DFT results

Task: estimate the r²SCAN result for monoclinic LiCuAlBS4 (Pc).
Answer: cell volume per atom 17 A^3/atom

Q: What does r2SCAN+rVV10 give for orthorhombic BiVS3 (Pnma)?
A: The cell volume per atom is 21 A^3/atom.

Task: estimate the r²SCAN result for orthorhombic Nb3MoN6 (Pmc2_1).
Answer: cell volume per atom 10 A^3/atom

Task: estimate the r²SCAN result for monoclinic Cs2SnTeSe2 (C2/m).
Answer: cell volume per atom 44 A^3/atom

Q: What does r²SCAN give for cubic Rh2ZnGe (Fm-3m)?
A: The cell volume per atom is 13 A^3/atom.

Task: estimate the r²SCAN result for trigonal NiSn4 (P3_121).
Answer: cell volume per atom 23 A^3/atom

Q: What does r2SCAN+rVV10 give for monoclinic SnSi9 (P2_1)?
A: The cell volume per atom is 21 A^3/atom.

Q: What does r²SCAN give for orthorhombic Hg2CdZnS4 (P222_1)?
A: The cell volume per atom is 24 A^3/atom.

Q: What does r²SCAN give for cubic MgAgIn (F-43m)?
A: The cell volume per atom is 23 A^3/atom.

Q: What does r²SCAN give for tetragonal ScPt5Ge (I4/mmm)?
A: The cell volume per atom is 16 A^3/atom.

Q: What does r²SCAN give for orthorhombic ScZrMnAl2Si (Cmc2_1)?
A: The cell volume per atom is 17 A^3/atom.

Task: estimate the r2SCAN+rVV10 result for orthorhombic SrGdCuSe3 (Pnma).
Answer: cell volume per atom 24 A^3/atom

Q: What does HSE give for monoclinic LiCuZnGeS4 (Pc)?
A: The cell volume per atom is 20 A^3/atom.

Task: estimate the r²SCAN result for trigonal Ti9Hg2B16 (P-3m1).
Answer: cell volume per atom 10 A^3/atom

Task: estimate the HSE06+D3 result for W4Sb(N2)(N3)23 (P1) (no spin).
Answer: cell volume per atom 15 A^3/atom

Experiment gives SnS (Pnma) a volume of 24.31 Å³/atom (diffraction).
Task: estimate the r2SCAN+rVV10 result for cubic π-tin(II) sulfide.
Answer: cell volume per atom 25 A^3/atom

Q: What does r²SCAN give for monoclinic CsAlS2 (C2/c)?
A: The cell volume per atom is 31 A^3/atom.

Q: What does r²SCAN give for BiCu3Al4O12 (Im-3)?
A: The cell volume per atom is 9 A^3/atom.

Q: What does r²SCAN give for monoclinic Ta2V4O13 (C2/m)?
A: The cell volume per atom is 13 A^3/atom.

Task: estimate the r²SCAN result for orthorhombic RbSrB3O6 (C222_1).
Answer: cell volume per atom 16 A^3/atom

In experiments on GaAs (F-43m), the volume is 22.59 Å³/atom (diffraction).
Task: estimate the r²SCAN result for SC16 GaAs (Pa-3).
Answer: cell volume per atom 21 A^3/atom

Task: estimate the r²SCAN result for orthorhombic ZnBeTe2 (Cmmm).
Answer: cell volume per atom 27 A^3/atom

Q: What does r²SCAN give for hexagonal RbHf4N5 (P6_3mc)?
A: The cell volume per atom is 13 A^3/atom.

Task: estimate the r²SCAN result for triclinic Zn7Ge(SH)8Cl8 (P1).
Answer: cell volume per atom 21 A^3/atom